compound, symmetry, theory, cell volume per atom [Å³ per atom], measured
triclinic AuPm₃O₆, P1̄, DFT-r2SCAN, 15, -
tetragonal W₅As₄, I4/m, DFT-r2SCAN, 17, -
monoclinic Tl₂Ni(SO₄)₂·6H₂O, P2₁/c, r2SCAN+U, 11, -
rhombohedral AlZnAu₆Ba₂, R3̄m, DFT-r2SCAN, 24, -
Ti2Nb5Mo4, C2/m, DFT-r2SCAN, 17, -
KMgAlCl6, P-31c, r2SCAN+rVV10, 26, -
tetragonal GaZn₄Au₃, P4/mmm, DFT-r2SCAN, 16, -
CaCu, P63/mmc, r2SCAN+rVV10, 26, -
trigonal V₂PtSrO₈, P3̄m1, DFT-r2SCAN, 15, -
Li2In2TeS3, C2, r2SCAN+rVV10, 25, -
orthorhombic Zn₄Cu₂Ti, Cmmm, DFT-r2SCAN, 14, -
tetragonal RuTaY₂Si₂, P4̄m2, DFT-r2SCAN, 20, -
tetragonal Al₇Co₆Pr₇, P4/mbm, DFT-r2SCAN, 20, volume = 20.09 Å³/atom (diffraction)
K2AgCeCl8, P-1, r2SCAN+rVV10, 30, -
monoclinic Cu₂F₃, C2/c, DFT-r2SCAN, 12, -
trigonal Al₂Pd₃NiHf₂, P3m1, DFT-r2SCAN, 16, -